Q: What does PBE give for tetragonal NaFeNb₂O₆ (P4/mmm) (at 5 GPa)?
A: The unit cell dimension a is 3.938 Å, the length of lattice vector c is 7.873 Å, the density is 4.905 g/cm^3, the mean nearest-neighbor separation is 2.128 Å, the shortest center-to-vertex distance in the Fe coordination polyhedron is 2.747 Å and the distance from Fe to its farthest first-shell neighbor is 2.784 Å.

Q: What does MACE-MPA-0+D3(BJ) (machine-learned potential) give for AlB3N4 (Imm2) (at 0.5 GPa)?
A: The volume is 9.3 Å3/atom.

Q: What does r2SCAN+rVV10 give for rhombohedral diboron trioxide (R3̄c)?
A: The calculated minimum vertical band gap is 5.771 eV.

Q: What does MEAM (force field) give for tetragonal Fe₄Co₃Ni (P4/mmm)?
A: The softest optical mode frequency at q = 0 (negative if unstable) is 116.4 1/cm.

Task: estimate the PBE result for TiNbN2 (P-6m2).
Answer: near-Fermi-level density of states (DOS, window half-width ≈ 0.2 eV) 0.612 states/eV per atom and avg. Fermi velocity vF 2.411 10⁵ m/s

Q: What does PET-OMat-S (machine-learned potential) give for an ultrathin sheet of Bi₃SbSe₂Te₄ (+0.75% biaxial strain in its plane)?
A: The strain energy per atom is 0.736 meV/atom and the average in-plane stress σ2D (+ tensile, − compressive) is 0.472 N/m.

Q: What does PBE give for thortveitite (Sc2Si2O7) (C2/m)?
A: The ΔHf is -3.17 eV/atom.

Task: estimate the GFN1-xTB (tight binding) result for hexagonal WMoS₄ (P6̄m2) (+4.5% biaxial strain in the (0001) plane) (remark: doubtful: it relaxed to a cell whose proportions differ from the given one's by over 8%).
Answer: volume 18.6 Å3/atom

As measured, unstrained Ta5Si3 (I4/mcm) has a density of 13.06 g/cm³ (X-ray). As measured, unstrained Ta5Si3 (T2, tetragonal, I4/mcm) has a = 6.516 Å.
Q: What does PBE give for alpha-pentatantalum trisilicide (I4/mcm) (-2% biaxial strain in the (110) plane)?
A: The unit cell dimension a is 6.536 Å, the length of lattice vector c is 11.70 Å, the density is 13.16 g/cm^3, the mean nearest-neighbor separation is 2.547 Å, the shortest center-to-vertex distance in the Ta coordination polyhedron is 2.538 Å and the distance from Ta to its farthest first-shell neighbor is 3.173 Å.

Q: What does PBEsol give for CsCl-type ruthenium monosilicide (Pm3̄m) (-1.5% biaxial strain in the (110) plane)?
A: The softest optical mode frequency at q = 0 (negative if unstable) is 217.9 1/cm.

Q: What does rigid-ion Morse (force field) give for an ultrathin sheet of SnGeO₄ (+1.6% uniaxial strain along a shortest lattice vector)?
A: The softest optical mode frequency at q = 0 (negative if unstable) is 122.0 1/cm.

Task: estimate the rev-vdW-DF2 result for trigonal W₂Mo₂Se₃Te₅ (P3m1) (+2% uniaxial strain along [0001], other dimensions held).
Answer: conduction-band effective mass 0.46 m_0

Task: estimate the LDA result for hexagonal Zn₂SSe (P6̄m2) (at 4 GPa).
Answer: volume 16.2 Å3/atom

In experiments on MgTiO3 (R-3), the highest zone-centre phonon is 714 cm⁻¹ (powder, 293 K, Raman spectroscopy).
Task: estimate the PBEsol result for monoclinic magnesium titanium trioxide (C2/m) (remark: without LO-TO splitting).
Answer: top zone-centre optical mode 836 1/cm

Task: estimate the PBEsol result for monoclinic ZrTi₃Si₂Ge₂ (Pm).
Answer: unit cell dimension a 5.129 Å, b lattice parameter 3.656 Å, length of lattice vector c 7.203 Å, density 5.731 g/cm^3, mean nearest-neighbor separation 2.527 Å and ∠(a, c) of the conventional cell 110.6 degrees

Task: estimate the PBEsol result for rhombohedral octalithium plumbate (R3̄) (+2.25% shear strain between [1-100] and [0001]) (remark: without LO-TO splitting).
Answer: top zone-centre optical mode 618 1/cm

Q: What does PBE give for tetragonal LiCr₂InF₈ (I422) (spins ferromagnetic)?
A: The unit cell dimension a is 5.294 Å, the length of lattice vector c is 10.41 Å, the density is 4.299 g/cm^3 and the mean nearest-neighbor separation is 2.032 Å.

Q: What does PBE give for rhombohedral PbCd₆S₇ (R3m)?
A: The volume is 27.3 Å3/atom.

Task: estimate the PET-MAD-S 1.6 (machine-learned potential) result for orthorhombic In₅P₂As₃ (Imm2) (+1% biaxial strain in the (010) plane).
Answer: volume 27.6 Å3/atom

Task: estimate the optB86b-vdW result for an ultrathin sheet of WTiMoS₆ (+1% uniaxial strain in its plane, at right angles to a shortest lattice vector).
Answer: ionisation energy 6.26 eV

Task: estimate the PBEsol result for a sheet of BiInSb4Te9 (-1.6% biaxial strain in its plane) (remark: doubtful).
Answer: CBM depth below vacuum 4.57 eV

Q: What does HSE06@PBE give for trigonal W₂MoO₉ (P3̄m1) (+1.2% biaxial strain in the (11-20) plane)?
A: The calculated minimum vertical band gap is 2.161 eV.

When unstrained InGaO3 (P63/mmc) is measured, the volume is 11.42 Å³/atom (diffraction).
Task: estimate the PBE result for monoclinic InGaO₃ (Cm) (+3% biaxial strain in the (100) plane).
Answer: volume 12.7 Å3/atom

Q: What does PBE give for monoclinic ReMoO₅ (Cc) (+2% biaxial strain in the (100) plane, other dimensions held)?
A: The mean nearest-neighbor separation is 1.908 Å, the shortest center-to-vertex distance in the Re coordination polyhedron is 1.866 Å and the distance from Re to its farthest first-shell neighbor is 2.095 Å.